{"formula": "1T-CrTe2", "sg": "P-3m1", "case": "sheet, 2 layers", "xc": "vdW-DF", "total magnetic moment per atom [Bohr magnetons per atom]": 0.83}
{"formula": "(110) face-centered cubic Ti surface", "case": "5.7-Å-thick slab", "xc": "PW91", "density of electronic states g(E) within roughly 0.2 eV on either side of the Fermi level [states/eV per atom]": 1.785}
{"formula": "tetragonal Pb2CsBr5", "sg": "I4/mcm, No. 140", "xc": "PBE", "length of lattice vector a [angstrom]": 8.603, "lattice parameter c [angstrom]": 16.06, "measured": "a = 8.493, c = 15.179 Å (layered tetragonal, single crystal, 300 K, single-crystal XRD)"}
{"formula": "(0001) hcp Co surface", "sg": "P63/mmc, No. 194", "case": "10.1-Å-thick slab", "xc": "PBE", "density of electronic states g(E) within roughly 0.2 eV on either side of the Fermi level [states/eV per atom]": 0.984, "spin polarization near the Fermi level [%]": -68.21, "maximum site-projected spin moment [μ_B]": 1.742}
{"formula": "SnSi2Ge3", "sg": "P3m1, No. 156", "case": "Al_Sn, 1 out of 4", "xc": "PET-OMat-S (machine-learned potential)", "substitution energy [eV]": -0.05}
{"formula": "(010) HgCdMgTe3 surface", "sg": "Imm2, No. 44", "case": "6.9-Å-thick slab", "xc": "r2SCAN", "IP [eV]": 5.44}
{"formula": "(100) GaScN2 surface", "sg": "Pmn21, No. 31", "case": "10.0-Å-thick slab", "xc": "AM05", "IP [eV]": 4.26}
{"formula": "ZrHfN2", "sg": "P4/mmm, No. 123", "xc": "PBE", "formation enthalpy [eV per atom]": -1.74}
{"formula": "Na2TaNbO6", "sg": "P4/m", "xc": "GW (G₀W₀@PBE)", "calculated E_g [eV]": 3.07}
{"formula": "TiGeSi", "sg": "C2/c, No. 15", "case": "neutral Ge_Ti, 36-atom supercell, referenced to the pure elements", "xc": "RPBE", "remark": "doubtful: it includes the strain energy of another functional's geometry", "E_form [eV]": 4.20}
{"formula": "BiSb3S2Te4", "sg": "Cm", "case": "neutral Bi-on-Te antisite (site 3 of 4), 30-atom cell, from the pure elements", "xc": "PBE+D3(BJ)", "E_form [eV]": 1.10}
{"formula": "ZrGe", "sg": "P63/mmc", "xc": "LDA", "mean atomic volume [A^3/atom]": 20.3}
{"formula": "orthorhombic CrVO4", "sg": "Cmcm", "xc": "WC", "total magnetic moment per atom [Bohr magnetons per atom]": 0.50}
{"formula": "(0001) CuAu2 surface", "sg": "P-3m1, No. 164", "case": "19.8-Å-thick slab", "xc": "LDA", "workfunction [eV]": 5.24}
{"formula": "ZrHf3Se8", "case": "nanosheet", "xc": "PBE0@PBE", "calculated E_g [eV]": 2.09}
{"formula": "Mo2WTaP4", "sg": "Amm2, No. 38", "xc": "MS2", "density of electronic states g(E) within roughly 0.4 eV on either side of the Fermi level [states/eV per atom]": 0.439}
{"formula": "SrPd2Ge2", "sg": "I4/mmm", "case": "neutral Pd vacancy, 25-atom cell, from the pure elements", "xc": "LAK", "remark": "doubtful: it includes the strain energy of another functional's geometry", "E_form [eV]": 1.26}
{"formula": "BaHgO2", "sg": "R-3m", "case": "(11-20) surface, 6.3 Å film", "xc": "SevenNet-l3i5 (machine-learned potential)", "surface energy [J/m^2]": 0.36}
{"formula": "SnGeH", "case": "nanosheet, fluorine replacing the outermost hydrogen", "xc": "PBE+SOC", "electron affinity (EA) [eV]": 6.65}
{"formula": "BiSb3Te6", "sg": "Cm, No. 8", "case": "neutral V_Sb (site 2 of 3), simulation box of 30 atoms", "xc": "PBE", "mean outward NN displacement Δr around the defect [angstrom]": 0.069, "max. displacement of host atoms [angstrom]": 0.593}
{"formula": "(010) Al3Cu2 surface", "sg": "C2/m, No. 12", "case": "17.5-Å-thick slab", "xc": "PBEsol", "average nearest-neighbor distance ⟨d_NN⟩ [angstrom]": 2.521, "film thickness (nucleus to nucleus) [angstrom]": 16.53, "minimum nearest-neighbour distance [angstrom]": 2.459}
{"formula": "(110) NaCl-type TlI surface", "case": "7.6-Å-thick slab", "xc": "PBE", "average nearest-neighbor distance ⟨d_NN⟩ [angstrom]": 3.488, "film thickness (nucleus to nucleus) [angstrom]": 4.914, "minimum nearest-neighbour distance [angstrom]": 3.457}
{"formula": "MoW2Si4Ge2", "sg": "C2, No. 5", "xc": "r2SCAN", "calculated highest occupied to lowest unoccupied eigenvalue gap [eV]": 0.000}
{"formula": "PtTe", "sg": "R-3m, No. 166", "case": "neutral Te_i, 28-atom host supercell, Pt-rich regime", "xc": "MACE-MPA-0 (machine-learned potential)", "remark": "doubtful: it includes the strain energy of another functional's geometry", "E_form [eV]": 2.48}